Calculations on MoWS3Te [P3m1] with PBE+D3(BJ) yield a lattice constant a of 3.227 angstrom and a c of 12.50 angstrom.
Calculations on the (110) surface of MgSnP2 [I-42d] (4.2 Å film) with HSE06@PBE yield a calculated bandgap of 2.23 eV.
With MEAM (force field), we obtain for a (110)-oriented Al2NiCo surface [P4/mmm] (slab thickness = 10.2 Å) an E_surf of 1.49 J m-2.
With r2SCAN, we obtain for a (001)-oriented Sn4Pd surface [Ccce] (slab thickness = 12.8 Å) (remark: doubtful: it includes the strain energy of another functional's geometry) an E_surf of 0.67 J m-2.
Calculations on HfZrBa2O6 [P4/mmm] with r2SCAN yield a V/N of 14.7 A^3/atom.
With PBE, we obtain for GaNiRuTi [P4mm] a D(E) averaged from about 0.2 eV below to about 0.2 eV above EF of 0.389 states/eV per atom.
Calculations on Al2GaInSc2N6 [C2] with optB88-vdW yield a direction-averaged hole mass mh (harmonic mean) of 0.546 mₑ.
With PBE, we obtain for Ga2ScYO6 [R3] (remark: doubtful: it includes the strain energy of another functional's geometry) an energy of mixing ΔE_mix (reference states: YGaO3 and ScGaO3, both in space group R32) of -10.63 meV per atom.
With PBE, we obtain for ordered Zr0.5Ti0.5C [R-3m] a D(E) averaged from about 0.4 eV below to about 0.4 eV above EF of 0.169 states/eV per atom.
Calculations on Hg3Cd2MgS6 [Cm] with PET-OMAD-S (machine-learned potential) yield a bulk modulus B0 of 58 GPa.
Calculations on Ga3In2P2As3 [Imm2] with PBEsol yield a formation energy of -0.26 eV/atom.
Calculations on a neutral Pd vacancy (V(Pd)) in MnP-type PdSi [Pnma] (supercell of 32 atoms, under palladium-rich conditions) with PBE yield a defect formation enthalpy ΔHf of 2.02 eV.
Calculations on a (110)-oriented rutile ZnF2 surface (slab thickness = 6.8 Å) with PBE+D3(BJ) yield a VBM depth below vacuum of 8.36 eV.
Calculations on a two-dimensional crystal of TiHf2S6 [C2/m] (thickness of 2 layers) with PBE+D3(BJ) yield a cleaving energy of 0.45 J m-2.
With PBE+D3(BJ), we obtain for a sheet of 2H-NbS2 [P63/mmc] (1 layer) a workfunction of 6.04 eV.
With rev-vdW-DF2, we obtain for a neutral native W interstitial (W(i)) in MoWSTe3 [P3m1] (24-atom host supercell) a largest atomic shift in the host crystal of 1.017 angstrom.
Calculations on Na4KCs3Se4 [P-43m] with PBEsol+D3 yield a direction-averaged hole mass mh (harmonic mean) of 1.681 mₑ and a maximum phonon frequency at Γ (simulation cell) of 158.1 1/cm.
Calculations on CaC2-type BaO2 with PBEsol yield a V/N of 16.0 A^3/atom. Measurements on BaO2 (I4/mmm) find a volume of 16.33 Å³/atom (diffraction).
With LDA, we obtain for a two-dimensional crystal of GeTiO3 [R-3] (1L) an electron affinity (EA) of 4.13 eV.
Calculations on the (100) surface of NbGa3 [I4/mmm] (9.4 Å film) with PBE yield a calculated bandgap of 0.00 eV.
With PBE, we obtain for Ta2ScYO8 [P2] a bulk modulus B0 of 149 GPa.
With LDA, we obtain for a (001)-oriented SnAgAu2 surface [Cmcm] (slab thickness = 9.8 Å) (remark: doubtful: it includes the strain energy of another functional's geometry) an E_surf of 0.79 J m-2.
With PBE, we obtain for AlSb [I-4m2] a V/N of 30.3 A^3/atom. In the lab, AlSb (F-43m) shows a volume of 28.86 Å³/atom (diffraction).
Calculations on a neutral Cs vacancy (V(Cs)) in MnKCsH6 [F-43m] (36-atom host supercell) with PBEsol yield a total spin magnetic moment of the cell of 13 μB and a highest spin magnetic moment among all atomic sites of 3.047 μB.
Calculations on a (110)-oriented ordered Hf0.5Zr0.5O2 surface [I4_1/a] (slab thickness = 7.1 Å) with PBEsol yield an E_surf of 1.14 J m-2.
Calculations on a (100)-oriented ordered AlAs0.5Sb0.5 surface [P-4m2] (slab thickness = 19.1 Å) with LDA (remark: doubtful: it includes the strain energy of another functional's geometry) yield an E_surf of 0.75 J m-2.
Calculations on a (111)-oriented HfCs2Cl6 surface [Fm-3m] (slab thickness = 6.0 Å) with HSE06@PBE yield an electron affinity (EA) of 1.90 eV.
Calculations on ZrHf2Se3Te3 [P3m1] with PBE+D3(BJ) yield a lattice constant a of 3.799 angstrom and a c of 19.11 angstrom.
Calculations on a neutral La-on-Al antisite (La(Al)) (3-fold site) in Al3La3N2O6 [Cm] (pure-element reservoirs, 28-atom supercell) with PBEsol yield a defect formation enthalpy ΔHf of -0.71 eV.
Calculations on substitutional Ge on the Al site (Ge(Al)) in wurtzite AlN [P6_3mc] (1-in-36 doping, with +2.4% equibiaxial strain parallel to (0001)) with r2SCAN (remark: doubtful) yield a total spin magnetic moment of the cell of 1 μB.
Calculations on a neutral W-on-Se antisite (W(Se)) in a sheet of WSe2 (36-atom host supercell) with PBE (remark: doubtful) yield a workfunction of 4.19 eV.
Calculations on Y4PS3 [Pm-3m] with PBE yield a V/N of 21.5 A^3/atom.